According to HSEsol, a two-dimensional crystal of ordered W$_{0.25}$Mo$_{0.75}$O$_{3}$ (+1% in-plane uniaxial strain perpendicular to the shortest lattice vector) has a calculated lowest direct band-gap energy E$_{dir}$ of 1.906 eV.
According to HSE03, a two-dimensional crystal of In$_{2}$STe$_{2}$ has a calculated band-gap energy of 0.00 eV.
At the DFT (PBEsol) level, a two-dimensional crystal of TiHfS$_{2}$Se$_{2}$ shows a WF of 5.53 eV.
According to MACE-MPA-0 (machine-learned potential), Mg$_{2}$HgIn$_{2}$Pb (space group Pm) (-3% biaxial strain in (010), no Poisson relaxation) has a strain-induced change in total energy of 11.84 meV/atom and an average in-plane stress (tensile positive) of -2.719 GPa.
At the PET-OMat-S (machine-learned potential) level, Li$_{2}$CrF$_{6}$ (space group P4$_{2}$/mnm) shows a Hill shear modulus of 23.14 GPa, a Young's modulus (Voigt–Reuss–Hill average) of 60.16 GPa, an elastic tensor component C$_{11}$ of 77.26 GPa, an elastic tensor component C$_{12}$ of 44.31 GPa, an elastic tensor component C$_{13}$ of 27.33 GPa and an elastic tensor component C$_{33}$ of 98.19 GPa.
According to DFT (PBEsol), Co$_{2}$PtAl (space group Pmmm) (+1.6% biaxial strain in (100), no Poisson relaxation) has a mean distance to the closest neighbouring atom of 2.545 Å, a min. Co–1NN distance of 2.497 Å and a longest Co–X distance (X = first-shell neighbor) of 2.716 Å.
At the rev-vdW-DF2 level, ordered W$_{0.5}$Mo$_{0.5}$Te$_{2}$ (space group P$\bar{3}$m1) (+2% uniaxial deformation along [0001], cell otherwise fixed) shows a mean distance to the closest neighbouring atom of 2.736 Å, a min. Te–1NN distance of 2.733 Å and a longest Te–X distance (X = first-shell neighbor) of 2.739 Å.
According to DFT (PBEsol), TaVCN (space group R3m) (keeping the TaNbCN lattice) has an electronic density of states near the Fermi level (within about 0.2 eV) of 0.498 states/eV per atom and an avg. Fermi velocity v$_{F}$ of 4.095 10⁵ m/s.
According to DFT (PBEsol), a two-dimensional crystal of GeTiO$_{3}$ has an E$_{vac}$ − E$_{VBM}$ of 5.72 eV.
At the rigid-ion Morse (force field) level, rutile SnO$_{2}$ ((001)-plane biaxial strain: +2%) shows an atomic volume of 12.3 Å3/atom. Experiment gives unstrained SnO2 (P42/mnm) a volume of 11.97 Å³/atom (diffraction).
According to PET-OMAD-S (machine-learned potential), Cd$_{4}$Zn$_{2}$S$_{5}$Te (space group P3m1) has a lowest optical phonon frequency at Γ (imaginary shown as negative) of 23.17 cm-1.
According to DFT (PBE), α-quartz GeO2 (space group P3221) has a formation energy per atom of -1.59 eV/atom. Experimentally, it has a formation enthalpy of -131.7 kcal/mol (quartz type).
At the DFT (PBE) level, YFe$_{2}$ (space group P6$_{3}$/mmc) shows an electronic density of states near the Fermi level (within about 0.4 eV) of 1.042 states/eV per atom, a spin polarization near E$_{F}$ of -16.83 % and a highest spin magnetic moment among all atomic sites of 1.784 μ_B. In experiments on YFe2 (cubic, Fd-3m), the ordered moment is 1.77 μB (for Fe, from net magnetization and neutron Y moment).
According to PET-MAD-S 1.6+D3(BJ) (machine-learned potential), In$_{8}$Te$_{2}$Se$_{3}$S$_{3}$ (space group P3m1) (+1.6% uniaxial deformation along [1$\bar{1}$00], cell otherwise fixed) has a strain-induced change in total energy of 1.506 meV/atom and a uniaxial normal stress (compression negative) of 1.012 GPa.
At the DFT (PBEsol) level, BaHfNi$_{4}$Al$_{6}$ (space group P6/mmm) ((0001)-plane biaxial strain: -1.2%) shows a unit-cell parameter a of 5.208 Å, a unit cell dimension c of 7.994 Å, a density of 6.300 g/cm^3, a mean distance to the closest neighbouring atom of 2.559 Å, a min. Al–1NN distance of 2.449 Å and a longest Al–X distance (X = first-shell neighbor) of 2.604 Å.
At the DFT-LDA level, Mn$_{2}$RuCo (space group Pmmm) shows a net magnetization of 1.12 μB per atom.
According to DFT (PBEsol), FeCoPt (space group Imm2) has a unit-cell parameter a of 2.640 Å, a b lattice parameter of 3.557 Å, a unit cell dimension c of 7.950 Å, a density of 13.79 g/cm^3 and a mean distance to the closest neighbouring atom of 2.550 Å.
According to DFT (PBEsol), InAlPAs (space group Pm) has an effective mass of electrons of 0.09 mₑ.
At the PET-MAD-S 1.6+D3(BJ) (machine-learned potential) level, ordered Ga$_{0.25}$Al$_{0.75}$N (space group P3m1) (-0.8% uniaxial strain parallel to [0001]) shows an atomic volume of 10.5 Å3/atom.
At the r2SCAN meta-GGA level, LaNiSnH2 (space group P63/mmc) (-3% uniaxial strain along [0001]) shows an electronic density of states near the Fermi level (within about 0.2 eV) of 0.311 states/eV per atom, a strain-induced change in total energy of 3.753 meV/atom and a uniaxial normal stress (compression negative) of -2.987 GPa.
According to PBE0, cubic BaTiO$_{3}$ (space group Pm$\bar{3}$m) (+1% uniaxial strain parallel to [110]) has a calculated band-gap energy of 3.83 eV. In the lab, unstrained BaTiO3 (Pm-3m) shows a band gap of 3.41 eV (thermal gap from high-temperature equilibrium conductivity (above 600 C), conductivity minimum vs PO2).
According to DFT-LDA, ZrS$_{2}$ (space group P6$_{3}$mc) has a calculated lowest direct band-gap energy E$_{dir}$ of 1.329 eV.
At the PBEsol+U level, ordered Sn$_{0.5}$Si$_{0.5}$O$_{2}$ (space group P2$_{1}$/c) shows an atomic volume of 10.0 Å3/atom.
According to PET-MAD-S 1.6 (machine-learned potential), TiNbSi$_{4}$ (space group F222) (remark: without LO-TO splitting) has a top zone-centre optical mode of 410 cm-1.
According to r2SCAN meta-GGA, Sr$_{2}$Mn$_{2}$O$_{5}$ (space group Pbam) ((010)-plane biaxial strain: +1.5%) (remark: not the ground state) has a unit-cell parameter a of 5.612 Å, a b lattice parameter of 10.72 Å, a unit cell dimension c of 3.863 Å, a density of 5.218 g/cm^3, a mean distance to the closest neighbouring atom of 2.066 Å and a min. O–1NN distance of 1.890 Å. When Sr2Mn2O5 (Pbam) is measured, a = 5.523, b = 10.761, c = 3.811 Å (diffraction, on the paper's own axes).
At the MACE-MPA-0+D3(BJ) (machine-learned potential) level, GaAl$_{2}$BAs$_{4}$ (space group Pm) shows an atomic volume of 20.6 Å3/atom.
According to DFT (PBE), ZrMoN$_{2}$ (space group P$\bar{3}$m1) (+1.5% biaxial strain in (11$\bar{2}$0), no Poisson relaxation) has a mean distance to the closest neighbouring atom of 2.248 Å, a min. Mo–1NN distance of 2.220 Å and a longest Mo–X distance (X = first-shell neighbor) of 2.224 Å.
According to DFT-LDA, CSnO4 (space group C2) has a harmonic average of the effective mass of holes over crystal directions of 2.602 mₑ.
At the DFT (PBE) level, cubic ScPb2TaO6 (space group Fm-3m) shows a formation energy per atom of -2.36 eV/atom.
According to DFT-LDA, Ru3PtRh2 (space group P3m1) (-2% biaxial strain in the (0001) plane) (remark: doubtful) has a strain-induced change in total energy of 23.65 meV/atom.
According to PBE+D3(BJ), 3R-InSe (-0.8% uniaxial strain parallel to [11$\bar{2}$0]) has a calculated lowest direct band-gap energy E$_{dir}$ of 0.344 eV. Experimentally, unstrained InSe (rhombohedral, R3m) has a smallest direct gap of 1.35 eV.
At the DFT (PBEsol) level, 2H-GeC (starting prototype: wurtzite) shows an atomic volume of 11.9 Å3/atom.